Calculated properties

tetragonal Hf2MoAg (space group P4/mmm) was studied in r2SCAN meta-GGA, where its near-Fermi-level density of states (DOS, window half-width ≈ 0.2 eV) equals 0.749 states/eV per atom, its average Fermi velocity equals 4.349 10⁵ m/s, its orientationally averaged unscreened plasma frequency equals 4.761 eV, its ωp (basal plane) equals 4.617 eV, its Drude plasma frequency for light polarized along c equals 5.039 eV and its product of resistivity and electron mean free path, averaged over directions equals 10.97 10⁻¹⁶ Ω m².

Within r2SCAN meta-GGA, tetragonal ordered Sc0.25In0.25Al0.5N (space group P-4m2) (P = 5 GPa) (remark: without LO-TO splitting) is found to have a highest phonon wavenumber at q = 0 (without LO–TO splitting) of 779 cm-1.

Within DFT (PBEsol), Na2CaHfTe4 (space group P2/m) (at 4 GPa) is found to have an atomic volume of 27 Å³ per atom.

Within DFT (PBEsol), tetragonal Ta3In (space group P4/mmm) is found to have an intrinsic resistivity at 300 K of 27 μΩ·cm.

Within r2SCAN meta-GGA, orthorhombic Pb2MgSnS4 (space group Pmm2) is found to have an atomic volume of 24 Å³ per atom.

orthorhombic MoAl3 (space group Fmmm) was studied in DFT (PBEsol), where its atomic volume equals 15 Å³ per atom. Measurements on MoAl3 (Cm) find a volume of 15.11 Å³/atom (diffraction).

Within r2SCAN+SOC, KAlSeTe (space group I212121) (+3.6% uniaxial strain along [010]) is found to have a strain energy of 5.030 meV/atom and a uniaxial stress (tension positive) of 1.371 GPa.

Within r2SCAN meta-GGA, tetragonal NbPt2Zn3 (space group P4/mmm) is found to have an intrinsic resistivity at 300 K of 11 μΩ·cm.

Within DFT (PBEsol), orthorhombic LiMgGaO3 (space group Imm2) is found to have a Hill-averaged shear modulus GH of 105.8 GPa, a modulus of elasticity (Hill average) of 256.4 GPa, an isotropic Poisson ratio (VRH) of 0.212, a polycrystalline longitudinal sound velocity of 7.893 km s⁻¹ and a shear sound speed (polycrystalline) of 4.774 km s⁻¹.

pyrite-type SiN2 was studied in DFT-LDA (remark: without LO-TO splitting), where its highest phonon wavenumber at q = 0 (without LO–TO splitting) equals 1046 cm-1.

tetragonal Sc3RuLiAg (space group I4/mmm) was studied in DFT-LDA, where its near-Fermi-level density of states (DOS, window half-width ≈ 0.4 eV) equals 0.829 states/eV per atom.

Within r2SCAN meta-GGA, ZrGe2C3 (space group Imm2) is found to have a lowest zone-center optical phonon frequency (negative if imaginary) of 134.5 cm-1, an average κL at 300 K of 51.28 W/mK and an average lattice thermal conductivity of the isotopically pure crystal at 300 K of 71.06 W/mK.

Within r2SCAN meta-GGA, rhombohedral Ba3Sb2O8 (space group R-3m) ((0001) in-plane biaxial strain of +2.4%, no out-of-plane cell relaxation) is found to have a strain energy of 8.382 meV/atom and an average in-plane normal stress (+ tensile, − compressive) of 3.011 GPa.

Within r2SCAN meta-GGA, Pt2Ag3 (space group R-3m) is found to have a lowest zone-center optical phonon frequency (negative if imaginary) of 34.02 cm-1.

Within MACE-MPA-0 (machine-learned potential), Ca3Ag (space group P-6m2) is found to have an atomic volume of 36 Å³ per atom.

rhombohedral PbGe2Si2 (space group R3m) was studied in DFT (PBEsol), where its ΔEf equals 0.2 eV atom⁻¹.

Within HSE06 hybrid DFT, orthorhombic Mg2ZnCu2O5 (space group Imm2) is found to have an atomic volume of 12 Å³ per atom.

rhombohedral In4AlN2Sb3 (space group R3m) was studied in MS1, where its ΔEf equals 0.2 eV atom⁻¹.

Within r2SCAN meta-GGA, orthorhombic ordered In0.5Ga0.5S (space group Pmn2_1) (uniaxial [010] strain of -1.6%) is found to have a calculated electronic band gap of 2.4 eV.

BaLa2TiO6 (space group C2/m) was studied in HSE06 hybrid DFT, where its ΔEf equals -3.2 eV atom⁻¹.

Within r2SCAN+D3(BJ)-ATM, cubic Zn2Ge (space group Fm-3m) is found to have a near-Fermi-level density of states (DOS, window half-width ≈ 0.4 eV) of 0.190 states/eV per atom.

Within DFT-LDA, tetragonal ZrMo (space group P4/nmm) is found to have a near-Fermi-level density of states (DOS, window half-width ≈ 0.2 eV) of 1.013 states/eV per atom.

Within r2SCAN meta-GGA, orthorhombic AgSn5 (space group Cmmm) (remark: without LO-TO splitting) is found to have a highest phonon wavenumber at q = 0 (without LO–TO splitting) of 98 cm-1.

orthorhombic ZrPt2In (space group Pmmm) was studied in HISS, where its atomic volume equals 18 Å³ per atom.